Ni₄Pt₂PdCo in Pmmm by SevenNet-l3i5 (machine-learned potential) => bulk modulus B_0 222 GPa
Mo3GeSi5 in Cm by PET-OMat-S (machine-learned potential) => wavenumber of the lowest-lying optical phonon at the Brillouin zone centre (negative if imaginary) 148.5 cm-1
Bi2Se3, sheet, +3% biaxial strain in its plane by PBE => strain energy E_s 12.35 meV/atom, mean in-plane stress (σ_xx + σ_yy)/2 (negative in compression) 2.192 N/m
tungsten disulphide (WS₂), nanosheet, biaxial in-plane strain ε = +2% by HSE06@PBE => electron affinity 3.9 eV
ruthenium metal (Ru) by revTPSS => cell volume per atom 13 A^3/atom; vs experiment: volume 13.57 Å³/atom (diffraction)
Ti3Ta2Ru4Cu in P4mm, -0.8% biaxial strain in the (001) plane by MACE-MPA-0 (machine-learned potential) => cell volume per atom 15 A^3/atom
FeLu₂C₄ in Ibam by PBE => cell volume per atom 12 A^3/atom
WInO₃ in Pm3̄m, initial structure: R3c by PBE => ΔE_f -1.6 eV atom⁻¹
MoW₃S₈ in Pmm2 by TPSS => calculated smallest direct gap 1.466 eV; vs experiment: Mo0.25W0.75S2 (alloy, P63/mmc): band gap 2.27 eV (1 layer, 300 K, scanning tunnelling spectroscopy)
TiSiC₂ in P3m1 by LDA (remark: doubtful: it includes the strain energy of another functional's geometry) => ΔE_f 0.3 eV atom⁻¹
Cd₃Mg₂O₅ in Imm2 by r²SCAN => calculated smallest direct gap 0.971 eV
Cd₂RbCsF₆ in Fm3̄m by WC (remark: doubtful) => harmonic mean of the directional hole effective masses 1.042 mₑ
SnGaAg₂Cu₄ in Amm2, +2% biaxial (010) strain at constant perpendicular cell length by WC => calculated band gap 0.0 eV
θ-Ga₂Cu in P4/mmm by PBE => cell volume per atom 16 A^3/atom; vs experiment: volume 15.59 Å³/atom (diffraction)
Mg2CdSnO4 in Pm by rev-vdW-DF2 => transverse acoustic velocity v_T in polycrystalline form 2.637 km/s, Θ_D (elastic) 375.1 K
PbGe₃SSe₃ in R3m by PBE => harmonic mean of the directional hole effective masses 0.253 mₑ